As measured, BaGe2 (I41/amd) has a volume of 27.76 Å³/atom (diffraction). trigonal barium digermanide [P-3m1, No. 164] was studied in SevenNet-0 (machine-learned potential), where its volume equals 28.9 Å³/atom.
Within DFT (PBEsol), orthorhombic NiPrB2 [Amm2, No. 38] (remark: not the ground state) is found to have a formation energy of -0.24 eV/atom.
K5CuO2Te [P4/mmm] was studied in r2SCAN meta-GGA, where its density equals 2.685 g/cm³, its mean distance to the nearest neighbour equals 2.498 Å, its lattice constant a equals 5.379 Å, its lattice constant c equals 8.949 Å and its mean distance from the K site to its 2 nearest neighbours equals 2.701 Å.
Within HISS, rhombohedral CsClF6 [R-3m, No. 166] (-1% [11-20] uniaxial strain) is found to have a volume of 18.9 Å³/atom.
trigonal Mo2HfSiC4 [P3m1, No. 156] was studied in SevenNet-l3i5 (machine-learned potential) (remark: doubtful: it relaxed to a cell whose proportions differ from the given one's by over 8%), where its lowest optical phonon at the zone centre (negative if imaginary) equals 64.54 cm⁻¹.
In the lab, BiVO4 (C2/c) shows a thermal conductivity of 1.74 W/(m K) (polycrystal, 96% dense, 295 K, laser flash diffusivity with DSC heat capacity). Within PET-OMat-S (machine-learned potential), tetragonal zircon bismuth vanadate is found to have a mean lattice thermal conductivity at 300 K of 1.897 W/(m K), a lattice thermal conductivity across the c axis at 300 K of 1.474 W/(m K), a lattice thermal conductivity along the c axis at 300 K of 2.741 W/(m K) and a mean lattice thermal conductivity at 300 K with a single isotope of each element of 1.898 W/(m K).
As measured, LaSF (P4/nmm) has a band gap of 2.8 eV (optical absorption edge). LaSF [P63/mmc] was studied in HSE06 hybrid DFT, where its computed smallest direct gap equals 2.878 eV.
triclinic Cu2TlKBrCl3 [P1, No. 1] was studied in r2SCAN meta-GGA, where its volume equals 27.8 Å³/atom.
Within GAM, delta-SnAu [P6_3/mmc, No. 194] (remark: without LO-TO splitting) is found to have a highest zone-center phonon frequency of 123 cm-1.
Within r2SCAN meta-GGA, orthorhombic Ga3PAsSb [Imm2, No. 44] (remark: doubtful) is found to have a static dielectric constant of 14.2.
triclinic Al2CdSeTe3 [P1, No. 1] (ε = +3% along [010], all other strain components zero) was studied in r2SCAN meta-GGA, where its lowest optical phonon at the zone centre (negative if imaginary) equals 52.93 cm⁻¹, its mean electronic relative permittivity equals 6.583 and its long-wavelength refractive index (mean over directions) equals 2.566.
trigonal VTi5CN5 [P3m1, No. 156] was studied in HSE06 hybrid DFT, where its volume equals 9.3 Å³/atom.
Within HSE06 hybrid DFT, tetragonal Al6IrRuFe4 [I4/mmm, No. 139] (remark: doubtful: the cell and its end members may not have kept one structure) is found to have an energy of mixing from Fe2IrAl3 and Fe2RuAl3 in the P4/mmm structure of -8.159 meV/atom.
trigonal IrCuK2H6 [P-3m1, No. 164] (under biaxial strain of +1% in the (0001) plane, other dimensions fixed) was studied in TASK, where its computed smallest direct gap equals 2.790 eV.
trigonal MgKAsCl6 [P312, No. 149] was studied in DFT (PBEsol), where its elastic constant C33 equals 16.50 GPa, its elastic constant C44 equals 7.18 GPa, its Poisson's ratio (Hill average) equals 0.306, its longitudinal speed of sound in a polycrystal equals 3.459 km/s, its transverse speed of sound in a polycrystal equals 1.828 km/s and its elastic Debye temperature equals 201.0 K.
In experiments on MgGa2Se4 (defect chalcopyrite-like, tetragonal, I-4), the band gap is 2.96 eV (powder, 300 K, UV-Vis-NIR diffuse reflectance). Within DFT (PBEsol), tetragonal magnesium gallium selenide [P-42m, No. 111] is found to have a computed smallest direct gap of 1.255 eV.